Simulation summary

According to GGA-PBE, Zn2CdSe3 [P3m1] (+1.5% uniaxial deformation along [11-20]) has a theoretical bandgap energy of 0.68 eV.
According to HSE06@PBE, GeSiN2O [Cm] (-2.25% isotropic strain within the (001) plane) has a theoretical bandgap energy of 5.23 eV.
According to GGA-PBE, FeCuSe2 [P3m1] (+1.5% biaxial (0001) strain at constant perpendicular cell length) has a theoretical bandgap energy of 0.00 eV.
According to GGA-PBE, CuAu-ordered CuInTe2 [P-4m2] has a theoretical bandgap energy of 0.17 eV. In the lab, CuInTe2 (I-42d) shows a band gap of 1.0 eV.
According to AM05, K2AgSbBr6 [Fm-3m] (on the lattice of K2AgSbCl6) has a theoretical bandgap energy of 0.32 eV.
According to GGA-PBE, PtRh [R-3m] (at the lattice parameters of CoPt) has a theoretical bandgap energy of 0.00 eV.
According to DFT-LDA, BN [P-6m2] (+1.5% isotropic strain within the (0001) plane) has a theoretical bandgap energy of 4.12 eV. Experimentally, unstrained BN (P-6m2) has an optical gap of 6.04 eV (deep-UV cryogenic micro-photoluminescence of the exciton).
At the GGA-PBE level, Fe2Li2PAs [P4mm] (ferromagnetic (100) planes stacked antiferromagnetically) shows a theoretical bandgap energy of 0.00 eV.